Task: estimate the PET-OMat-S (machine-learned potential) result for C2InMgTa4 (P-6m2).
Answer: heat of formation -0.37 eV/atom

Q: What does r2SCAN give for Co5MoRuTa (P4/mmm) (remark: doubtful: a missing or small moment may come from starting with too little spin, or none)?
A: The heat of formation is 0.03 eV/atom.

Task: estimate the MACE-MPA-0 (machine-learned potential) result for TmCsTe2 (R-3m).
Answer: heat of formation -1.39 eV/atom

Q: What does r2SCAN give for MoPd10V (C2/m)?
A: The heat of formation is -0.15 eV/atom.

Task: estimate the WC result for Au2GeLaSb (P4/nmm).
Answer: heat of formation -0.55 eV/atom

Q: What does mBEEF give for Zr6WPd (I4/mmm)?
A: The heat of formation is -0.13 eV/atom.

Task: estimate the vdW-DF-cx result for VPd (P4/mmm) (remark: doubtful: it includes the strain energy of another functional's geometry).
Answer: heat of formation -0.20 eV/atom

Task: estimate the PBEsol result for Ba2Mg2SiGe (Pmc21).
Answer: heat of formation -0.47 eV/atom

Q: What does OFR2 give for Lu2Pd5PtSi (Cm) (remark: doubtful: it includes the strain energy of another functional's geometry)?
A: The heat of formation is -0.91 eV/atom.

Task: estimate the LDA result for Cl2F3ISi (Cmce) (remark: doubtful: it relaxed to a cell whose proportions differ from the given one's by over 8%).
Answer: heat of formation -2.01 eV/atom

Q: What does PBEsol give for W4SiC (P4/mcc)?
A: The heat of formation is 0.07 eV/atom.

Q: What does HSE06 give for HfOSc2 (P63/mmc) (remark: doubtful: it includes the strain energy of another functional's geometry)?
A: The heat of formation is -1.53 eV/atom.

Q: What does LDA give for GaGePSe (P3m1)?
A: The heat of formation is -0.25 eV/atom.

Task: estimate the r²SCAN+D3(BJ) result for C12H10Cl2HgN2O4 (P-1).
Answer: heat of formation -0.40 eV/atom

Q: What does SCAN give for AlC2RuZr4 (P-6m2) (remark: doubtful: it includes the strain energy of another functional's geometry)?
A: The heat of formation is -0.67 eV/atom.

Q: What does PBEsol give for Al3Pt2 (P-3m1)?
A: The heat of formation is -1.00 eV/atom.
As measured, it has a formation enthalpy of -0.9846 eV/atom (quoted from the de Boer and Pretorius compilations).